Calculated properties

orthorhombic Mo9P (space group Cmcm, #63) by PBE -> volume 15.4 Å³ per atom
tetragonal BaAl3Ge (space group I4mm, #107) by r²SCAN+rVV10 -> volume 22.8 Å³ per atom
Lu2ThS4 (space group P2/m) by r²SCAN -> volume 23.7 Å³ per atom
cubic Ti2TcFe (space group Fm-3m, #225) by r²SCAN -> volume 13.9 Å³ per atom
orthorhombic PrNiGe2 (space group Cmcm, #63) by PBE -> volume 19.2 Å³ per atom
tetragonal YTiSi (space group P4/nmm, #129) by r²SCAN+rVV10 -> volume 20.5 Å³ per atom
tetragonal SmCuP2 (space group I4/mmm, #139) by PBE -> volume 17.7 Å³ per atom [expt.: volume 17.90 Å³/atom (diffraction)]
cubic TaReCoGe (space group F-43m, #216), spin-restricted by r²SCAN -> volume 14.2 Å³ per atom
FeCo3PtAl3 (space group R-3m) by r²SCAN -> volume 12.3 Å³ per atom
orthorhombic RbKPdSb2 (space group Cmcm, #63) by r²SCAN+rVV10 -> volume 32.9 Å³ per atom
Cs5MnS3I (space group P1) by PBE -> volume 48.2 Å³ per atom
LuAc2ScO6 (space group P21/m) by HSE06 -> volume 14.6 Å³ per atom
tetragonal Ta2Ni4P (space group P42/mnm, #136) by r²SCAN -> volume 13.0 Å³ per atom
monoclinic SrV2O6 (space group C2/m, #12) by r²SCAN -> volume 15.4 Å³ per atom [expt.: SrV2O6 (Pnma): volume 12.49 Å³/atom (diffraction)]
tetragonal Ge2MoO6 (space group P42/mnm, #136) by r²SCAN+U -> volume 10.1 Å³ per atom
tetragonal Ag2SrSiS4 (space group I-42m, #121) by PBE -> volume 22.4 Å³ per atom